First-principles data

trigonal ordered Ga0.125Al0.875Sb in P3m1 by r2SCAN -> calculated lowest direct bandgap 0.913 eV
cubic Zr2MoPt in Fm-3m by LDA -> lowest zone-center optical phonon frequency (negative if imaginary) 148.5 cm⁻¹
Hf2PbC in P63/mmc, +1.5% biaxial strain in the (0001) plane, other dimensions held by PBEsol (remark: without LO-TO splitting) -> maximum zone-center phonon frequency (no LO-TO splitting) 578 cm⁻¹
Zr8AlGa in P4/m by PET-OMat-S (machine-learned potential) -> bulk modulus 86 GPa
tetragonal SrGaAlS4 in P4/nbm by HSE06 -> elastic-constant Debye temperature TD 310.6 K
monoclinic CuNiGe3O8 in Cm, -0.75% equibiaxial strain in (100) by HISS -> largest local magnetic moment (spin contribution) 1.759 Bohr magnetons, E_strained − E_unstrained 1.773 meV atom⁻¹, half-trace of the in-plane stress tensor (compression negative) -3.775 GPa
r-boron nitride, under an applied pressure of 4 GPa by r²SCAN+rVV10 -> volumetric strain -7.100 %
Sc2Se3 in R-3c by PBEsol -> elastic constant C33 113.1 GPa, elastic constant C44 37.85 GPa, Poisson's ratio (Hill) 0.318, polycrystalline longitudinal elastic wave velocity vl 4.898 km s⁻¹, vt (polycrystal) 2.533 km s⁻¹, elastic-constant Debye temperature TD 294.6 K
Ti6NbMoC4 in R3m by LDA -> average volume per atom 12.5 Å³ per atom
tetragonal AgAu2InSb2 in P-4m2 by TPSS -> density of states within about 0.2 eV of the Fermi energy 0.350 states/eV per atom
Ni2RhAl in P4/mmm by r²SCAN+rVV10 -> magnetic moment 0.29 Bohr magnetons per atom
trigonal In2Al4P3As3 in P3m1 by LDA -> ΔHf -0.40 eV per atom
monoclinic ordered Ba0.5Sr1.5MgAs2 in Cm, in the BaSr3Mg2P4 lattice by evGW@r²SCAN -> calculated lowest direct bandgap 1.951 eV
tetragonal ordered Mg0.4Hg0.6Te in I-4m2 by PBEsol -> average volume per atom 34.0 Å³ per atom
ZrSn2Te6 in C2/m by r²SCAN+D3(BJ) (remark: doubtful: it relaxed to a cell whose proportions differ from the given one's by over 8%) -> density of states within about 0.2 eV of the Fermi energy 0.442 states/eV per atom, arithmetic mean of the Voigt and Reuss shear moduli 12.11 GPa, Young's modulus (Voigt–Reuss–Hill average) 31.50 GPa, Poisson's ratio (Hill) 0.300
monoclinic ZnSbAs2 in Cm by LDA -> density of states within about 0.2 eV of the Fermi energy 0.377 states/eV per atom, ħω_p (directional average) 5.790 eV, ⟨ρλ⟩ (orientational average) 13.40 10⁻¹⁶ Ω m²
tetragonal LaPdSi in I41md, uniaxial strain ε = +2.25% along [110] by OFR2 -> density of states within about 0.2 eV of the Fermi energy 0.623 states/eV per atom, E_strained − E_unstrained 2.812 meV atom⁻¹, uniaxial stress (+ tensile, − compressive) 1.903 GPa
CaGeO3 perovskite in Pnma, -0.5% uniaxial strain along [001] by r2SCAN -> static relative permittivity 17.8; vs measured: CaGeO3 (perovskite, Pnma): static permittivity = 25 (approximate, decompressed high-pressure phase, infrared reflectivity)
CaAs2N4 in Cc by r2SCAN (remark: doubtful) -> directional harmonic mean hole mass ⟨1/mh*⟩⁻¹ 1.277 m₀
monoclinic AsNO in Cc by PBEsol (remark: without LO-TO splitting) -> maximum zone-center phonon frequency (no LO-TO splitting) 954 cm⁻¹
Zr4Bi3AsSe4 in Cm by OFR2 (remark: doubtful: it includes the strain energy of another functional's geometry) -> ΔH_mix relative to ZrAsSe (Immm) and ZrBiSe (Immm) 7.969 meV atom⁻¹
Mg6CuZn in I4/mmm by PET-OMat-S (machine-learned potential) -> lowest zone-center optical phonon frequency (negative if imaginary) 57.44 cm⁻¹
cubic NaSrZnBi in F-43m by PBEsol (remark: without LO-TO splitting) -> maximum zone-center phonon frequency (no LO-TO splitting) 142 cm⁻¹
monoclinic Sr3Ca3Pt3Ag2Au in C2 by PBEsol -> lowest zone-center optical phonon frequency (negative if imaginary) 49.48 cm⁻¹
cubic ScRu2Ga in Fm-3m, in the ScCu2Ga lattice by PBEsol -> total EPC strength λ 0.790, electron mean free path λ (300 K) 2.507 nm
trigonal Zr3S4Te2 in P-3m1, under an applied pressure of 3 GPa by r²SCAN+rVV10 -> a-axis length 3.714 Å, cell parameter along the c axis 17.81 Å, density 5.130 g/cc, mean nearest-neighbor separation 2.620 Å, shortest bond length from Te to its first coordination sphere 2.883 Å, maximum first-shell bond length around tellurium 2.883 Å
Rb3Cd2Cl7 in I4/mmm by r²SCAN+rVV10 -> ΔHf -1.90 eV per atom
tetragonal ordered Hf1.5Ti0.5Rh in P4/mmm by LDA -> density of states within about 0.2 eV of the Fermi energy 0.873 states/eV per atom
orthorhombic WTiSiGe3 in Amm2 by MS-B86bl (remark: doubtful: it includes the strain energy of another functional's geometry) -> ΔHf -0.23 eV per atom
cubic CuIn4 in Pm-3m by LDA (remark: doubtful: it includes the strain energy of another functional's geometry) -> ΔHf 0.17 eV per atom
tetragonal CaTaGe in P4/nmm by PBEsol -> average volume per atom 21.4 Å³ per atom
ScNbO4 in I41/a, on the lattice of LuNbO4 by HSE06 -> calculated band gap 4.98 eV; vs measured: unstrained ScNbO4 (monoclinic wolframite-type, P2/c): band gap = 4.8 eV (powder, UV-vis diffuse reflectance)